Calculated properties

Crystal & Space group & System & Functional & Remark & Volume [Å³/atom] & observed \\
\hline
Nb & Im-3m, no. 229 & - & GFN1-xTB (tight binding) & - & 19.1 & volume = 18.07 Å³/atom (diffraction) \\
MnAuSb & P4/nmm & - & MACE-MPA-0 (machine-learned potential) & not the ground state & 22.5 & MnAuSb (F-43m): volume = 21.58 Å³/atom (diffraction) \\
KLi$_2$AuO$_2$ & P1, no. 1 & - & PBE & - & 16.0 & - \\
ordered Ge$_{0.625}$Si$_{0.375}$ & R3m, no. 160 & +0.75% [0001] uniaxial strain & PBEsol & - & 21.7 & - \\
Ag4BeO6 & R-3m & - & SevenNet-l3i5 (machine-learned potential) & - & 15.0 & - \\
Ga$_2$AlSbAs$_2$ & P3m1, no. 156 & -3% [11-20] uniaxial strain & PBE & - & 25.4 & - \\
thiospinel CuIr$_2$S$_4$ & Fd-3m, no. 227 & - & PBE & - & 17.5 & volume = 17.05 Å³/atom (295 K, diffraction) \\
hexagonal CdS & - & +3% isotropic strain within the (0001) plane & Stillinger-Weber (force field) & - & 26.0 & unstrained CdS (P63mc): volume = 25.12 Å³/atom (diffraction) \\
PdTa$_2$S$_2$Se$_4$ & C2/m, no. 12 & +2% isotropic strain within the (010) plane & PBE+D3(BJ) & - & 21.3 & - \\
WPb$_2$ & P6$_2$22, no. 180 & +2% isotropic strain within the (0001) plane & PET-MAD-S 1.6 (machine-learned potential) & - & 22.6 & - \\
Mo3ReS8 & P-6m2 & at 0.5 GPa & PBE+D3(BJ) & - & 17.0 & - \\
IrNiGeSi & Pmc2$_1$, no. 26 & - & PET-OMat-S (machine-learned potential) & - & 14.0 & - \\
Ti2PtPdSi4 & Pm & at 5 GPa & r2SCAN & - & 14.3 & - \\
Ta$_2$O$_5$ & Cmmm, no. 65 & +2% isotropic strain within the (100) plane & optB88-vdW & - & 14.2 & unstrained Ta2O5 (Pmmm): volume = 12.73 Å³/atom (diffraction) \\
Pb$_3$Hg$_2$Te$_5$ & C2/m, no. 12 & +2.4% isotropic strain within the (100) plane & MACE-MPA-0 (machine-learned potential) & - & 33.5 & - \\
Li2GeMoSe6 & R-3 & - & r2SCAN & - & 20.6 & - \\
SeMoO6 & P4/mmm & at 7.5 GPa & r2SCAN & - & 12.2 & - \\
ScLiSn & F-43m & - & PBE & - & 21.1 & - \\
zinc-blende ZnSe & F-43m & - & Stillinger-Weber (force field) & - & 22.8 & volume = 22.76 Å³/atom (diffraction) \\
SrZrO$_3$ & P4mm, no. 99 & - & SevenNet-l3i5 (machine-learned potential) & - & 14.9 & SrZrO3 (Pnma): volume = 13.79 Å³/atom (diffraction) \\
antiperovskite Fe$_2$Ni$_2$N & P4/mmm, no. 123 & +1.2% isotropic strain within the (001) plane & MACE-MPA-0 (machine-learned potential) & - & 10.6 & - \\
Fe$_7$Ge$_4$ & P-6m2, no. 187 & +0.5% isotropic strain within the (11-20) plane & PBE & - & 13.0 & - \\
ordered ZnS$_{0.75}$Se$_{0.25}$ & P3m1, no. 156 & +1% [0001] uniaxial strain & Stillinger-Weber (force field) & - & 20.7 & - \\
YInN2 & P-3m1 & - & r2SCAN & - & 13.7 & - \\